DFT results

Calculations on a nanosheet of Bi₃SbTe₆ (-1.2% uniaxial strain along a shortest lattice vector) with HSE06@PBE yield a conduction band minimum below the vacuum level of 4.21 eV.
Calculations on a sheet of Sb2SeTe2 (+2% biaxial strain in its plane) with GGA-PBE (remark: doubtful) yield an E_vac − E_VBM of 5.11 eV.
Calculations on indium monotelluride-II (at 1 GPa) with PBE+D3 yield a cell volume per atom of 29.9 Å³/atom. Experimentally, InTe (Fm-3m) at ambient pressure has a volume of 29.22 Å³/atom (diffraction).
Calculations on orthorhombic GeO₆Si₂ (space group C222) (-1.5% uniaxial strain along [001]) with PET-OMAD-S (machine-learned potential) yield an E_strain of 0.767 meV/atom and a uniaxial stress σ (positive in tension) of -1.093 GPa.
Calculations on V2InC (space group P63/mmc) (+3% biaxial strain in the (0001) plane, other dimensions held) with vdW-DF yield a density of states within about 0.2 eV of the Fermi energy of 0.866 states/eV per atom.
Calculations on trigonal CHfNW (space group P3m1) with GGA-PBE yield a density of states within about 0.2 eV of the Fermi energy of 0.350 states/eV per atom and a mean magnitude of the group velocity on the Fermi surface of 4.077 10⁵ m/s.
Calculations on orthorhombic FNbSe₂ (space group Amm2) with SevenNet-0 (machine-learned potential) (remark: without LO-TO splitting) yield a highest Γ-point phonon frequency of 546 cm^-1.
Calculations on tetragonal lanthanum tantalate (LaTaO₄) (space group P-4m2) with GGA-PBEsol yield a cell volume per atom of 12.3 Å³/atom. As measured, LaTaO4 (Cmc21) has a volume of 13.72 Å³/atom (diffraction).